Simulation summary

ZnGeWO6 (P312) by r2SCAN+rVV10 → density 7.77 g/cc, formation energy ΔEcp relative to the most competing phases 110 meV per atom, energy of cohesion 5.45 eV per atom
LaPdAs (P6₃/mmc) by r2SCAN+rVV10 → net magnetization 0.00 μ_B/atom
Li2ZrF6 (P-31m) by DFT-HSE06 → theoretical band gap 9.03 eV
Si:B ([B] = 10^19.95 cm⁻³) grown at 1200 °C by VASP (PBEsol with hybrid band edges) → log10 of the hole concentration in cm⁻³ 19.95, log10 of the compensating charge density in e/cm³ 13.73, supersaturation Δμ -0.00111 eV
ZnTe (F-43m) by HSE06+D3 → average volume per atom 27.6 Å³/atom; vs observed: volume 28.22 Å³/atom (diffraction)
Mg2Hf3 (P-3m1) by DFT-r2SCAN → density 8.65 g/cc, formation energy ΔEcp relative to the most competing phases 64 meV per atom, energy of cohesion 4.48 eV per atom, N(EF) 0.86 per eV per atom
Cs₂CdSnO₄ (I-4) by DFT-r2SCAN → net magnetization 0.00 μ_B/atom
KGeSiH (P3m1) by r2SCAN+rVV10 → density 2.89 g/cc, formation energy ΔEcp relative to the most competing phases -3 meV per atom, energy of cohesion 3.23 eV per atom
ATO-type SiO2 at 402 K and 4 bar, 20% Xe in Kr, emptied to 0.02 bar by VASP (PBE-TS) → working capacity 0.668 mmol/g
PdB (P63/mmc) by DFT-PBE → net magnetization 0.00 μ_B/atom
RaWOS₃ (P1) by DFT-HSE06 → theoretical minimum vertical gap between the valence and conduction bands 2.98 eV
Y₂Rh (I4/mcm), (100) slab by DFT-PBE → vacuum work function 2.53 eV